Calculated properties

Task: estimate the HSE06 result for a (010)-oriented TiAl₅ surface in C2/m (17.1 Å thick).
Answer: work function Φ 3.93 eV

Experimentally, GeS0.25Se0.75 (alloy, Pnma) has a band gap of 1.27 eV (nanostructure, diffuse reflectance).
Task: estimate the HSE06 result for Ge₄Se₃S in Cm.
Answer: calculated band-gap energy 0.66 eV

Q: What does HSE06 give for a (100)-oriented CaAg₂GeS₄ surface in I222 (10.2 Å thick)?
A: The ionization energy is 6.18 eV.

Task: estimate the r2SCAN result for a Bᵢ⁰ center in Hf₅Ru₆Sn in Immm (supercell size: 24 atoms, reference: pure elements).
Answer: E_form 1.84 eV